Calculated properties

When InP in P42/mnm is calculated with revTPSS, the calculated bandgap is 0.86 eV. Measurements on InP (phase not stated) find a band gap of 1.42 eV (direct, extrapolated to 0 K (Varshni fit)).
When RbLi2AsBr6 in R-3 (at the lattice parameters of RbLi2SbBr6) is calculated with PBEsol (remark: without LO-TO splitting), the highest optical phonon frequency at Γ is 276 cm-1.
We ran HSE06+D3(BJ) on TiMoReS6 in Cm and found that its calculated bandgap is 0.00 eV.
We ran PBEsol on Ag2CO3 in P21/m (at 2.5 GPa) and found that its V/N is 11.8 Å³/atom. In the lab, Ag2CO3 (P21/m) at ambient pressure shows a volume of 12.57 Å³/atom (diffraction).
When CdHgZnS3 in P3m1 is calculated with M08-HX, the calculated bandgap is 3.83 eV.
We ran PBEsol on BaRhIrSi2 in I-4m2 and found that its Hill-averaged Poisson ratio is 0.203, its longitudinal wave speed c_L in a polycrystal is 4.389 km s⁻¹, its polycrystalline transverse sound velocity is 2.679 km s⁻¹ and its Debye temperature from elastic constants is 326.4 K.
We ran HSE06 on BaFe2C2 in I4/mmm (+3% biaxial strain in the (001) plane, other dimensions held) and found that its frequency of the lowest Γ-point optical mode (negative values denote imaginary frequencies) is 80.26 cm-1.
We ran HSE06+BSE on NaLi3Sr2Te4 in Cm and found that its binding energy of the lowest Q = 0 exciton is 0.445 eV and its 589 nm refractive index with excitonic contributions included is 2.601.
We ran r2SCAN on Al2SnTe in I-42d (remark: without LO-TO splitting) and found that its highest optical phonon frequency at Γ is 341 cm-1.
When CaCd2Zn2Te5 in Imm2 is calculated with r2SCAN, the formation enthalpy is -0.74 eV per atom.
When ordered Ga0.2Al0.8P in Imm2 is calculated with PBEsol (remark: doubtful), the electron effective mass m* is 0.32 mₑ.
When TaNbPt3 in Cmcm is calculated with HSE06, the formation enthalpy is -0.74 eV per atom.